Calculated properties

- In2NAs (space group Pmn2_1, No. 31), (100) face, 7.8 Å thick: HSE06 VBM depth below vacuum 5.58 eV
- MgZn2O3 (space group R3, No. 146), neutral O-site vacancy (VO) (site 4 of 4), 24-atom supercell: r2SCAN theoretical largest energy gap near the Fermi level 2.031 eV, theoretical energy gap between occupied and unoccupied states 2.031 eV [experiment: MgZn2O3 (alloy, P63mc): band gap = 3.99 eV (film, optical transmission)]